Calculated properties

Calculations on CaCu$_2$SiS$_4$ [I$\bar{4}$2m] with PBEsol+U+D4 yield an atomic volume of 18.9 Å3/atom.
With PBEsol+SOC, we obtain for TiRhGe [P6$_3$/mmc] an atomic volume of 14.4 Å3/atom.
With DFT (PBEsol), we obtain for Ga3Al3P2Sb4 [P3m1] (-0.75% uniaxial strain along [11-20]) an atomic volume of 25.7 Å3/atom.
Calculations on Ba3SSe2 [Immm] with PET-OMat-S (machine-learned potential) yield an atomic volume of 36.1 Å3/atom.
With r2SCAN-L, we obtain for RbYS2 [P63/mmc] (+0.75% biaxial strain in the (10-10) plane) an atomic volume of 27.2 Å3/atom. Experiment gives unstrained RbYS2 (R-3m) a volume of 26.95 Å³/atom (302 K, diffraction).
Calculations on LuAl2Si2 [P-3m1] with PET-OMat-S (machine-learned potential) yield an atomic volume of 19.5 Å3/atom.
Calculations on CoPdZn10 [C2/m] with r2SCAN meta-GGA yield an atomic volume of 13.4 Å3/atom.
With DFT (PBEsol), we obtain for MgCu$_2$SiTe$_3$Se [Cm] an atomic volume of 25.7 Å3/atom.
With r2SCAN meta-GGA, we obtain for P$_2$O$_2$S [P$\bar{3}$m1] an atomic volume of 15.8 Å3/atom.
With PET-MAD-S 1.6 (machine-learned potential), we obtain for TiOs2Sn [Fm-3m] an atomic volume of 15.5 Å3/atom.
Calculations on Pb$_2$Sn$_2$S$_3$Se [Cm] with HSE06 hybrid DFT yield an atomic volume of 26.3 Å3/atom.
With DFT (PBEsol), we obtain for VAl [P2$_1$/m] an atomic volume of 13.9 Å3/atom.
With PET-MAD-S 1.6 (machine-learned potential), we obtain for Cu6Al2B [Fm-3m] an atomic volume of 11.9 Å3/atom.
Calculations on BaCaS2 [R-3m] (+0.8% biaxial strain in the (0001) plane) with PET-MAD-S 1.6 (machine-learned potential) yield an atomic volume of 28.2 Å3/atom.
With r2SCAN meta-GGA, we obtain for In$_2$NAs [P3m1] ((10$\bar{1}$0) in-plane biaxial strain of -3%) an atomic volume of 20.9 Å3/atom.
With r2SCAN+rVV10, we obtain for Sc$_4$CS$_3$ [Cmmm] an atomic volume of 16.4 Å3/atom.